Formula	Symmetry	Case	Functional	Remark	Result	expt.
β-V2O5P	I41/amd	-	r2SCAN	-	net magnetization 0.6 μ_B/atom	VP0.5O2.5 (alloy, C2/c): saturation moment per atom 0.0775 μB (2 K, magnetisation)
Ge4Te3Se(010)	P2/c	-	the study of adsorption in HSE06 (starting from r2SCAN+rVV10's structures)	-	O adsorption energy (HSE06) 1.58 eV	-
Ag3Ge5P6	I-43m	-	r2SCAN	-	formation enthalpy -0.1 eV/atom	-
MgCu2-type SrAl2	Fd-3m	-	r2SCAN	-	lowest antisite pair formation energy 2.88 eV	-
monoclinic dibarium magnesium disilicate	-	-	r2SCAN	-	ρ_calc 4.33 g/cm^3; E_hull (compound itself excluded from the hull) -18 meV/atom; energy of cohesion 6.14 eV/atom	Ba2MgSi2O7 (phase not stated): density 4.26 g/cm³ (Eu-doped)
RhGdSr3O6	R-3c	-	r2SCAN, for its lowest face	-	surface formation energy per unit area 0.96 J m-2; surface ionization energy 2.80 eV	-
Cd4Se3S	Pmn21	Sn_Se	the study of a defect (r2SCAN+rVV10, along one configuration coordinate)	-	FWHM of the defect emission band at 300 K 0.41 eV; Huang–Rhys parameter S of the defect center 50.0	-
MgSr2TeO6(001)	I4/m	-	r2SCAN+U+rVV10	may be polar	surface energy γ 1.6 J m-2	-
Sn16Be15OsAs32	P-4	-	r2SCAN	-	formation enthalpy -0.2 eV/atom	-
oP10-chromium tetraboride	-	-	r2SCAN+rVV10	-	mean atomic volume 7 A^3/atom	CrB4 (Immm): volume 7.48 Å³/atom (293 K, diffraction)
In3ScS6	R3	-	r2SCAN	-	optical dielectric constant calculated with r2SCAN 7.75	-
Fe2Cu2Sr3O5Se2	I4/mmm	-	r2SCAN	-	mean atomic volume 15 A^3/atom	-
Cd4Zr3	I4/mmm	-	r2SCAN+rVV10	-	shear elastic modulus 38 GPa; E 100 GPa	-
spinel magnesium scandium selenide	Fd-3m	-	an optimally tuned hybrid (PBE-based)	-	tuned short-range Hartree–Fock exchange fraction 36.8 %; mean-square spread of the Wannier orbital chosen for optimal tuning 2.42 Å²	-
GeSi29N40	Pm	-	r2SCAN	-	formation enthalpy -1.2 eV/atom	-
Ni4LaB(10-12)	P6/mmm	spin-paired calculation	r2SCAN+rVV10	-	surface energy γ 2.0 J m-2	-
Nb2Zr2C3	C2/m	-	r2SCAN	-	formation enthalpy -0.8 eV/atom	-
Zn3V2O8	Cmce	-	HSE06	-	calculated Eg (direct) 4.40 eV	band gap 2.96 eV (powder, UV-vis absorption edge with integrating sphere)
Na2GeSe3	P21/c	(021) surface	r2SCAN+rVV10	perhaps lowered by a distortion	surface energy γ 0.4 J m-2	-
FeKAs2O7	P-1	-	r2SCAN+rVV10	-	elongation of the equilibrium crystal habit 1.15; Wulff shape flatness 1.23; fraction of the Wulff shape covered by the predominant {hkl} family 30 %; average surface energy γ_avg of the Wulff particle 0.53 J m-2; energy of formation of a 5 nm nanocrystal -1.560 eV/atom; ECS sphericity 0.84	-
ZnCu2SiSeS3	Cm	-	r2SCAN	no self-trapped carrier was found	self-trapping energy of the hole polaron 0.00 eV	-
beta-zirconium oxyphosphate	-	-	r2SCAN+rVV10	-	mean atomic volume 13 A^3/atom	volume 13.06 Å³/atom (diffraction)
Na2KBN2(213)	I4/mmm	-	r2SCAN+rVV10	-	surface energy γ 0.8 J m-2	-
AlMgH5(001)	C2221	-	r2SCAN	-	semilocal electron affinity χ = E_vac − EC 2.61 eV; ionization potential (semilocal DFT) 6.53 eV	-
Bi7RuNi8Y8	F-43m	-	r2SCAN	-	calculated band gap Eg 0.1 eV	-
GaLuO3(11-20)	P63cm	-	r2SCAN	-	E_ads (H2O, metal/metalloid ion site) -1.18 eV; E_ads (NH3, metal/metalloid ion site) -1.06 eV; H2O adsorption energy minus NH3 adsorption energy on a metal/metalloid cation -0.12 eV	-
AuO	C2/m	-	r2SCAN+rVV10	-	mean atomic volume 15 A^3/atom	-
Pd2Sr2Sb(11-2)	C2/c	-	r2SCAN	-	surface energy γ 0.7 J m-2	-
InHgAsSe	R3m	-	HSE06	-	net magnetization 0.0 μ_B/atom	-
Zn15BO16	Cm	-	r2SCANh	-	net magnetization 0.0 μ_B/atom	-
ScDySb(001)	P4/nmm	-	r2SCAN	-	work function φ 2.7 eV	-
In2AsS	P4/mmm	-	r2SCAN	-	net magnetization 0.0 μ_B/atom	-